tetragonal Pb2AlTaO6 (P4/mmm) / SevenNet-l3i5 (machine-learned potential) (remark: without LO-TO splitting) / maximum zone-center phonon frequency (no LO-TO splitting): 703 cm^-1
trigonal TiSSe (P3m1) / DFT-PBE / average DOS within approximately ±0.2 eV of the Fermi level: 0.248 states/eV per atom / average Fermi velocity: 3.665 10⁵ m/s
wurtzite GaP (P63mc), +0.75% biaxial strain in the (0001) plane / DFT-r2SCAN / mean atomic volume: 20.5 Å^3/atom; vs expt.: unstrained GaP (F-43m): volume 20.24 Å³/atom (diffraction)
trigonal tellurium (P3_121), -1.6% biaxial strain parallel to (0001) / PBE+D3(BJ) (remark: without LO-TO splitting) / maximum zone-center phonon frequency (no LO-TO splitting): 126 cm^-1; vs expt.: unstrained Te (trigonal, P3121): highest zone-centre phonon 140 cm⁻¹ (300 K, Raman scattering)